Calculated properties

## Ni<sub>2</sub>SSe in P4mm, tetragonal
rev-vdW-DF2 results
second-order elastic constant C<sub>13</sub>: 22.41 GPa
second-order elastic constant C<sub>33</sub>: 44.34 GPa
second-order elastic constant C<sub>44</sub>: 10.60 GPa
Voigt-Reuss-Hill Poisson ratio ν<sub>VRH</sub>: 0.325

## CuAu-ordered InGaP2 in P-4m2
PBEsol results
second-order elastic constant C<sub>13</sub>: 56.57 GPa
second-order elastic constant C<sub>33</sub>: 113.2 GPa
second-order elastic constant C<sub>44</sub>: 52.45 GPa
Voigt-Reuss-Hill Poisson ratio ν<sub>VRH</sub>: 0.270
empirical-model Hv: 6.114 GPa
isotropic aggregate V<sub>P</sub>: 5.333 km/s

## hcp Al
PBE results
second-order elastic constant C<sub>13</sub>: 49.82 GPa
second-order elastic constant C<sub>33</sub>: 114.9 GPa
second-order elastic constant C<sub>44</sub>: 12.27 GPa
Voigt-Reuss-Hill Poisson ratio ν<sub>VRH</sub>: 0.369
isotropic aggregate V<sub>P</sub>: 6.239 km/s
v<sub>t</sub> (polycrystal): 2.845 km/s
experiment: Al (Fm-3m): Poisson's ratio 0.33 (cast), longitudinal speed of sound 6.42 km/s (polycrystal, 295 K), transverse speed of sound 3.04 km/s (polycrystal, 295 K)

## Al<sub>3</sub>As<sub>2</sub>Sb in I-4m2, tetragonal
PBE+D3 results
second-order elastic constant C<sub>13</sub>: 47.43 GPa
second-order elastic constant C<sub>33</sub>: 94.39 GPa
second-order elastic constant C<sub>44</sub>: 45.73 GPa
Voigt-Reuss-Hill Poisson ratio ν<sub>VRH</sub>: 0.263
empirical-model Hv: 5.379 GPa
isotropic aggregate V<sub>P</sub>: 5.353 km/s

## In2Ga2SSe3 in P3m1
PBE+D3(BJ) results
second-order elastic constant C<sub>13</sub>: 12.55 GPa
second-order elastic constant C<sub>33</sub>: 36.59 GPa
second-order elastic constant C<sub>44</sub>: 9.53 GPa
Voigt-Reuss-Hill Poisson ratio ν<sub>VRH</sub>: 0.262

## VTaC2 in P4/mmm
PBE results
second-order elastic constant C<sub>13</sub>: 118.0 GPa
second-order elastic constant C<sub>33</sub>: 685.9 GPa
second-order elastic constant C<sub>44</sub>: 179.8 GPa
Voigt-Reuss-Hill Poisson ratio ν<sub>VRH</sub>: 0.218
isotropic aggregate V<sub>P</sub>: 7.580 km/s
v<sub>t</sub> (polycrystal): 4.552 km/s

## ScAlO<sub>3</sub> in R3m, rhombohedral
PBE results
second-order elastic constant C<sub>13</sub>: 137.5 GPa
second-order elastic constant C<sub>33</sub>: 290.6 GPa
second-order elastic constant C<sub>44</sub>: 121.4 GPa
Voigt-Reuss-Hill Poisson ratio ν<sub>VRH</sub>: 0.288
isotropic aggregate V<sub>P</sub>: 9.244 km/s
v<sub>t</sub> (polycrystal): 5.045 km/s
experiment: ScAlO3 (perovskite, Pnma): longitudinal speed of sound 10.08 km/s (isotropic aggregate value), transverse speed of sound 5.72 km/s (isotropic aggregate value)

## TiSiC2 in P63mc
PBE results
second-order elastic constant C<sub>13</sub>: 116.7 GPa
second-order elastic constant C<sub>33</sub>: 256.9 GPa
second-order elastic constant C<sub>44</sub>: 53.78 GPa
Voigt-Reuss-Hill Poisson ratio ν<sub>VRH</sub>: 0.309
isotropic aggregate V<sub>P</sub>: 8.954 km/s
v<sub>t</sub> (polycrystal): 4.710 km/s

## YLaAl<sub>2</sub>O<sub>6</sub> in P-3m1, trigonal
PBE results
second-order elastic constant C<sub>13</sub>: 136.7 GPa
second-order elastic constant C<sub>33</sub>: 256.0 GPa
second-order elastic constant C<sub>44</sub>: 112.7 GPa
Voigt-Reuss-Hill Poisson ratio ν<sub>VRH</sub>: 0.337
isotropic aggregate V<sub>P</sub>: 6.904 km/s
v<sub>t</sub> (polycrystal): 3.422 km/s

## MgCdZn<sub>2</sub>Te<sub>4</sub> in P3m1, trigonal
PBE results
second-order elastic constant C<sub>13</sub>: 22.84 GPa
second-order elastic constant C<sub>33</sub>: 74.30 GPa
second-order elastic constant C<sub>44</sub>: 12.87 GPa
Voigt-Reuss-Hill Poisson ratio ν<sub>VRH</sub>: 0.317
isotropic aggregate V<sub>P</sub>: 3.434 km/s
v<sub>t</sub> (polycrystal): 1.778 km/s

## PtAu in R-3m, rhombohedral
r2SCAN results
second-order elastic constant C<sub>13</sub>: 163.4 GPa
second-order elastic constant C<sub>33</sub>: 275.7 GPa
second-order elastic constant C<sub>44</sub>: 27.47 GPa
Voigt-Reuss-Hill Poisson ratio ν<sub>VRH</sub>: 0.395
isotropic aggregate V<sub>P</sub>: 3.696 km/s
v<sub>t</sub> (polycrystal): 1.538 km/s

## Al2SbAs in P-4m2
PBEsol results
second-order elastic constant C<sub>13</sub>: 46.39 GPa
second-order elastic constant C<sub>33</sub>: 91.84 GPa
second-order elastic constant C<sub>44</sub>: 42.20 GPa
Voigt-Reuss-Hill Poisson ratio ν<sub>VRH</sub>: 0.272
empirical-model Hv: 5.010 GPa
isotropic aggregate V<sub>P</sub>: 5.145 km/s

## Au2ScGaS4 in P-3m1
r²SCAN+D3(BJ) results
second-order elastic constant C<sub>13</sub>: 58.54 GPa
second-order elastic constant C<sub>33</sub>: 309.5 GPa
second-order elastic constant C<sub>44</sub>: 6.93 GPa
Voigt-Reuss-Hill Poisson ratio ν<sub>VRH</sub>: 0.371
isotropic aggregate V<sub>P</sub>: 4.139 km/s
v<sub>t</sub> (polycrystal): 1.874 km/s

## bct Sn in I4/mmm, tetragonal
LDA+SOC results
second-order elastic constant C<sub>13</sub>: 55.84 GPa
second-order elastic constant C<sub>33</sub>: 76.49 GPa
second-order elastic constant C<sub>44</sub>: 13.92 GPa
Voigt-Reuss-Hill Poisson ratio ν<sub>VRH</sub>: 0.399
isotropic aggregate V<sub>P</sub>: 3.113 km/s
v<sub>t</sub> (polycrystal): 1.274 km/s
experiment: Sn (I41/amd): Poisson's ratio 0.36, longitudinal speed of sound 3.32 km/s (293 K, isotropic solid), transverse speed of sound 1.67 km/s (polycrystal, 295 K)

## Sr<sub>3</sub>SSe<sub>2</sub> in P-6m2, hexagonal
PBE results
second-order elastic constant C<sub>13</sub>: 22.69 GPa
second-order elastic constant C<sub>33</sub>: 92.14 GPa
second-order elastic constant C<sub>44</sub>: 25.27 GPa

## HfZrCN in P3m1, trigonal
PBEsol results
second-order elastic constant C<sub>13</sub>: 110.3 GPa
second-order elastic constant C<sub>33</sub>: 552.3 GPa
second-order elastic constant C<sub>44</sub>: 130.8 GPa
Voigt-Reuss-Hill Poisson ratio ν<sub>VRH</sub>: 0.240
isotropic aggregate V<sub>P</sub>: 6.747 km/s
v<sub>t</sub> (polycrystal): 3.947 km/s